Formula & Symmetry & Functional & Result & expt. \\
\hline
LaPt & Cmcm & r2SCAN+rVV10 & a-axis lattice constant 3.964 Å; b 11.106 Å; unit-cell edge length c 4.523 Å & a = 3.974, b = 11.037, c = 4.558 Å (on the paper's own axes) \\
cadmium thiogallate (CdGa$_2$S$_4$) & - & vdW-DF2 & a-axis lattice constant 5.741 Å; unit-cell edge length c 10.598 Å & a = 5.577, c = 10.08 Å (defect chalcopyrite, 298 K) \\
rock-salt KBr & Fm$\bar{3}$m & PBE & volume per atom 37.6 Å^3/atom & volume = 35.69 Å³/atom (diffraction) \\
Zn$_2$MoO$_4$(SeO$_3$) & P2$_1$ & PBEsol & ΔE$_f$ -1.52 eV/atom & - \\
tetragonal MoSi$_2$ & - & PET-OMat, Reuss's bound at 300 K, on a structure that the potential relaxed and DFT didn't & bulk elastic modulus 195 GPa & bulk modulus = 193.5 GPa (tetragonal, about 96% dense, 6.041 g/cc) \\
CsCl-type ScAg & - & r2SCAN+rVV10 & ΔE$_f$ -0.26 eV/atom & formation enthalpy = -52.5 kJ/mol \\
LiSn$_2$As$_2$ & R$\bar{3}$m & r2SCAN+D3 & longitudinal elastic wave velocity 3.46 km/s; v$_T$ 1.83 km/s; Debye temperature θ$_D$ 205 K & - \\
cubic GaP & - & r2SCAN+D3 & zone-centre transverse optical phonon frequency 366 cm^-1 & zone-centre TO phonon = 10.96 THz, or 365.6 cm⁻¹ \\